| Formula | Symmetry | Case | experiment | Method | Remark | Result |
|---|---|---|---|---|---|---|
| TaNbN2 | P321 | - | - | SCAN | doubtful: it includes the strain energy of another functional's geometry | E_mix (ref. TaN and NbN, both P-62m) -2.816 meV atom⁻¹ |
| epsilon-Au3In(100) slab | - | d_slab = 7.1 Å | - | PBEsol | - | density of states within about 0.2 eV of the Fermi energy 0.435 states/eV per atom |
| RuNiGeSi | P21 | Au_Ru, dopant: Au, 25% | - | r²SCAN+rVV10 | - | calculated ε(lowest unoccupied) − ε(highest occupied) 0.000 eV |
| Ti2AuCu | P4mm | (110) surface, 6.8 Å film | - | WC | - | workfunction 4.20 eV |
| TaTiCN | P4/mmm | neutral C-on-N antisite, 32-atom cell | - | r2SCAN | - | mean outward NN displacement Δr around the defect -0.040 Å; maximum change in position of a host atom 0.053 Å |
| K2PtC2(11-20) slab | P-3m1 | d_slab = 7.6 Å | - | r2SCAN | - | surface energy γ 0.46 J m-2 |
| MoSeTe | - | neutral Te vacancy (site 2 of 2) in a sheet, 36-atom cell | - | r²SCAN+D3(BJ)-ATM | doubtful | valence band maximum below the vacuum level 5.11 eV |
| CaC2 | Cmcm | (001) surface, 9.5 Å film | - | PBE | - | EA 2.00 eV |
| Ag2NiSn | - | (100) film, about 9 Å thick (on the ordered crystal's own axes), with Cu for the outermost Ni | - | PBEsol | - | density of states within about 0.2 eV of the Fermi energy 0.455 states/eV per atom |
| Zn6S5Se | Cm | Sb_S (site 1 of 5), 1 in every 10 substituted | - | LDA | doubtful: the moment doesn't fit the electron count, so bands are partly filled on this k-mesh | net spin magnetisation per cell 0.554 Bohr magnetons; largest local spin magnetic moment μ_spin 0.279 Bohr magnetons |
| InSbSeTe2 | R3m | nanosheet, 2-layer | - | MACE-MPA-0+D3(BJ) (machine-learned potential) | - | cleavage energy 0.47 J m-2 |
| NbP (niobium phosphide) | I41md | - | - | WC | - | calculated ε(lowest unoccupied) − ε(highest occupied) 0.000 eV |
| Sb2Se2Te | R3m | sheet, 2 layers | - | r²SCAN+D4 | - | calculated band gap Eg 0.48 eV |
| B2PN | P-4m2 | neutral P-on-N antisite, 32-atom cell | - | PBE | - | calculated maximum gap around the Fermi energy 0.607 eV; calculated ε(lowest unoccupied) − ε(highest occupied) 0.607 eV |
| InGaNAs(11-20) slab | R3m | d_slab = 5.4 Å | - | r2SCAN | - | EA 4.52 eV |
| Si2CGe(010) slab | Cm | d_slab = 5.1 Å | - | LDA | - | density of states within about 0.2 eV of the Fermi energy 0.403 states/eV per atom |
| β-silicon carbide | - | - | band gap 2.2 eV (β (cubic, diamond-type)) | HSE06@PBE | - | calculated band gap Eg 2.26 eV |
| Fe3NiAu4 | P2/m | - | - | PET-OMat-S (machine-learned potential) | - | K0 140 GPa |
| W2SSe3 | P3m1 | - | - | PBE | - | calculated maximum gap around the Fermi energy 0.923 eV; calculated ε(lowest unoccupied) − ε(highest occupied) 0.923 eV |
| β-sodium disulfide(11-20) slab | - | d_slab = 8.9 Å | - | HSE06 | - | valence band maximum below the vacuum level 4.60 eV |
| Al3InSb2As2 | Cmm2 | - | - | PBE | - | mh* (harmonic average over directions) 0.136 m_0; Voigt–Reuss–Hill shear modulus 30.02 GPa; aggregate Young's modulus Y (VRH) 75.76 GPa; highest zone-center phonon frequency of the computed cell 336.4 1/cm; E_mix (ref. Al3InSb4 and Al3InAs4, both P-43m) 30.48 meV atom⁻¹ |
| HfMn2 | P63/mmc | - | volume 14.79 Å³/atom (diffraction) | PBEsol | - | volume 13.5 A^3/atom |
| GaB3Sb2P2 | Cmm2 | - | - | WC | - | K0 106 GPa |
| 2H-WSSe | - | Sb_Se, 1 in every 8 substituted | - | PBE+D3(BJ) | - | cell length a 3.218 Å; c-axis lattice parameter 12.52 Å; ⟨d⟩ from the doped site to its 3 NNs 2.773 Å; relative change in mean atomic volume 0.965 % |